Calculated properties

formula; space group; system; functional; result; measured
F7 Ir1 Te1; P1; -; r2SCAN+rVV10; theoretical least direct gap 1.84 eV; -
Ge1 Na1 S4 Sc1; C2/m; -; HSE; theoretical least direct gap 2.87 eV; -
Cu3 O4 Zn1; Pm; -; r²SCAN; theoretical least direct gap 0.90 eV; -
PbY2ZrO6; R3; -; HSE; theoretical least direct gap 4.42 eV; -
O6 Pd2 Ti1; P2/m; -; r2SCANh; "theoretical least direct gap 1.24 eV; theoretical band gap with spin-orbit coupling 1.05 eV; density 6.34 g/cm³; energy above competing phases 41 meV/atom"; -
FeCN₃H₆S₂; P2₁/c; -; HSE; theoretical least direct gap 3.05 eV; -
S3 Y2; R3̄c; -; SCAN; theoretical least direct gap 3.08 eV; S3 Y2 (monoclinic, P21/m): band gap = 2.58 eV
ordered MoTe₀.₅S₃.₅; P1; -; HSE; "theoretical least direct gap 1.82 eV; theoretical band gap with spin-orbit coupling 1.74 eV"; -
O5 Sc2 Zn2; P6₃/mmc; -; r²SCAN; theoretical least direct gap 2.89 eV; -
rock salt MgSe; -; -; r²SCAN; theoretical least direct gap 3.43 eV; MgSe (zincblende, F-43m): band gap = 4.0 eV
Ag1 F1 N1 Na1 O3; P2₁2₁2₁; -; HSE; theoretical least direct gap 4.12 eV; -
Al2 Mg1 Se4; Cmmm; -; HSE; theoretical least direct gap 2.07 eV; -
MgSO₃·5H₂O; P1̄; -; HSE; theoretical least direct gap 6.54 eV; -
Y6O8(O2); C2/m; -; r2SCANh; "theoretical least direct gap 5.33 eV; theoretical band gap with spin-orbit coupling 5.18 eV; density 5.44 g/cm³; energy above competing phases 61 meV/atom"; -
β-Li₃Sb; -; -; HSE; theoretical least direct gap 3.03 eV; Li3Sb (Fm-3m): smallest direct gap = 3.1 eV (film, optical)
Ge2 K1 Te3 Tl1; P2₁3; -; HSE; "theoretical least direct gap 1.75 eV; theoretical band gap with spin-orbit coupling 1.42 eV"; -
Fr2HgO2; I4/mmm; -; r²SCAN; theoretical least direct gap 2.35 eV; -
BiSnCl5; P21/c; -; r2SCAN+rVV10; theoretical least direct gap 3.19 eV; -
Cs4 H1 I3 O1; P4mm; -; r²SCAN; theoretical least direct gap 3.78 eV; -
Ca1 O6 Os2; Pmc2₁; -; r²SCAN; theoretical least direct gap 0.63 eV; -
orthorhombic SiS₂; -; -; HSE; theoretical least direct gap 4.11 eV; -
Fe3Ga5O12; P-6m2; -; HSE; theoretical least direct gap 3.17 eV; -
Ag1 Ga1 Nb2 S5; Pmn2₁; -; r2SCAN+rVV10; theoretical least direct gap 0.27 eV; -
O2 Zr1; Pnma; no spin; r2SCAN+rVV10; theoretical least direct gap 4.71 eV; O2 Zr1 (monoclinic, P21/c): smallest direct gap = 5.3 eV (electron energy loss spectroscopy)